Simulation summary

Compound  Symmetry  Case  Functional  Remark  Result  observed
AgCu2Ge  Pm  -  DFT (r2SCAN)  -  electronic DOS in a window of about ±0.2 eV centered on the Fermi energy 0.257 states/eV per atom  -
BiGeSbTe4  I-4m2  -  PET-OMAD-S (machine-learned potential)  without LO-TO splitting  ω_max(Γ) 113 cm⁻¹  -
Pb4SSe3  Pmm2  started as Pmm2  rev-vdW-DF2  doubtful  electron band mass 0.14 m₀  -
Y2STe2  P-6m2  -  DFT (r2SCAN)  -  formation energy -1.76 eV atom⁻¹  -
NaCl-type lithium bromide  -  +5.4% shear, axes [001] and [110]  PET-OMat-S (machine-learned potential)  -  lowest ω_opt(Γ) (< 0 if imaginary) 136.8 cm⁻¹  -
CoRu  R-3m  using the CoFe cell parameters  WC  -  electronic DOS in a window of about ±0.2 eV centered on the Fermi energy 1.139 states/eV per atom; average band velocity magnitude at E_F 4.747 10⁵ m/s; highest spin magnetic moment among all atomic sites 0.000 μB  -
ordered W0.5Mo0.5Te2  -  2D sheet  DFT (PBEsol)  -  VBM depth below vacuum 4.86 eV  -
Mg3ZnTe4  P-43m  +2% biaxial strain in the (111) plane  DFT (PBE)  -  electron band mass 0.15 m₀  -
CoTl3  P4_2/mnm  -  DFT (PBEsol)  -  cell volume per atom 22.2 Å³/atom  -
H4NBr  P-43m  -  DFT-LDA  -  Hill-averaged Poisson ratio 0.284; polycrystalline longitudinal sound velocity 4.275 km s⁻¹; S-wave velocity of the polycrystalline material 2.348 km s⁻¹; Debye temperature from elastic constants 365.1 K  H4NBr (solid, Pm-3m): Debye temperature = 223 K
ordered Ga0.5Al0.5Sb  R3m  -  DFT (PBE)  -  cell volume per atom 30.1 Å³/atom  -
InGaPSb  Pmm2  -  PBE+D3(BJ)  -  calculated E_gap 0.00 eV  -
Mg2Hg2Se3Te  Pm  -  MACE-MPA-0 (machine-learned potential)  -  shear modulus (VRH average) 13.99 GPa; aggregate Young's modulus Y (VRH) 37.55 GPa  -
InGaSe2  R3m  -  PBEsol+D3(BJ)  -  electron band mass 0.07 m₀  -
TiWO5  Pm  ε_biax = -1% in the (001) plane  DFT (r2SCAN)  -  length of lattice vector a 6.082 angstrom; b-axis lattice constant 3.671 angstrom; c lattice constant 7.413 angstrom; density ρ 6.260 g/cm3; average nearest-neighbor distance 1.847 angstrom; min. Ti–1NN distance 1.845 angstrom  -
ordered Ga0.5Al0.5N  Pmn2_1  uniaxial strain ε = -2.4% along [100]  HSE06@PBE  -  calculated lowest direct band-gap energy E_dir 3.974 eV  -
In2Bi  P6/mmm  -  PET-OMAD-S (machine-learned potential)  -  cell volume per atom 27.7 Å³/atom  -
rock-salt AgCl  Fm-3m  on the lattice of AgBr  DFT (PBEsol)  without LO-TO splitting  ω_max(Γ) 54 cm⁻¹  unstrained AgCl (Fm-3m): highest zone-centre phonon = 119 cm⁻¹ (25 K, far-infrared reflection)
ordered Hg0.5Zn0.5S  P3m1  -  MACE-MPA-0+D3(BJ) (machine-learned potential)  -  cell volume per atom 22.5 Å³/atom  -
TiSiAs2O  Cm  -  DFT (PBEsol)  -  formation energy -0.93 eV atom⁻¹  -
Cs2FCl  P4/mbm  -  DFT (PBEsol)  -  direction-averaged hole mass m_h (harmonic mean) 1.284 m₀  -
barium chloride  P-3m1  -  PBE+D3(BJ)  doubtful  c lattice constant 5.314 angstrom  -
tantala  Cmmm  -  DFT-LDA  -  formation energy -3.19 eV atom⁻¹  Ta2O5 (phase not stated): formation enthalpy = -488.8 kcal/mol, or -3.028 eV/atom (298 K, combustion calorimetry)
CrNbSe2O10  P4  using the CrNbS2O10 cell parameters  DFT (PBEsol)  -  electronic DOS in a window of about ±0.4 eV centered on the Fermi energy 0.204 states/eV per atom; near-E_F spin polarization 22.36 %; highest spin magnetic moment among all atomic sites 1.865 μB  -